Calculated properties

compound; symmetry; system; method; result; lab value
Mo3NbC2N2; Pm; -2.4% biaxial strain in the (010) plane; optB88-vdW; near-Fermi-level density of states (DOS, window half-width ≈ 0.2 eV) 0.304 states/eV per atom; -
Te; Pmma; -; DFT (PBE); "near-Fermi-level density of states (DOS, window half-width ≈ 0.2 eV) 0.559 states/eV per atom; VRH shear modulus G 8.83 GPa; E_Hill 24.27 GPa; polycrystalline Poisson's ratio ν (Hill average) 0.374; polycrystalline longitudinal elastic wave velocity vl 2.600 km/s; polycrystalline transverse sound velocity 1.165 km/s"; "Te (P3121): shear modulus 16.7 GPa (polycrystal, 298 K); Te (P3221): transverse speed of sound 1.41 km/s (polycrystal, 98% dense, ultrasonic pulse-echo); Te (hexagonal, P3121): Young's modulus 41.16 GPa, Poisson's ratio 0.33, longitudinal speed of sound 2610 m/s (293 K)"
HfSTe; -; two-dimensional structure, +1.2% biaxial strain in its plane; PW91; near-Fermi-level density of states (DOS, window half-width ≈ 0.2 eV) 0.181 states/eV per atom; -
CsCl-type RhAl; -; -; r2SCAN meta-GGA; "near-Fermi-level density of states (DOS, window half-width ≈ 0.2 eV) 0.240 states/eV per atom; average vF 5.954 10⁵ m/s; VRH shear modulus G 105.8 GPa; E_Hill 272.7 GPa; polycrystalline Poisson's ratio ν (Hill average) 0.288; polycrystalline longitudinal elastic wave velocity vl 6.601 km/s"; -
VTiTa2C4; Pmmm; +1.6% biaxial strain in the (010) plane; rVV10; near-Fermi-level density of states (DOS, window half-width ≈ 0.2 eV) 0.390 states/eV per atom; -
ZrPt2NiSi4; Pm; +1.2% uniaxial strain along [001]; DFT (PBE); "near-Fermi-level density of states (DOS, window half-width ≈ 0.2 eV) 0.562 states/eV per atom; energy difference ΔE with respect to the unstrained lattice 0.646 meV per atom; uniaxial stress σ (positive in tension) 0.911 GPa"; -
AlAgCo2; Fm-3m; -; DFT (PBE); "near-Fermi-level density of states (DOS, window half-width ≈ 0.2 eV) 1.362 states/eV per atom; average vF 2.356 10⁵ m/s; spin polarization ratio near the Fermi energy -60.42 %; highest spin magnetic moment among all atomic sites 1.018 Bohr magnetons"; -
Zn3Cs2GeAs4; C222; on the lattice of Rb2Zn3GeAs4; MS2; near-Fermi-level density of states (DOS, window half-width ≈ 0.2 eV) 0.098 states/eV per atom; -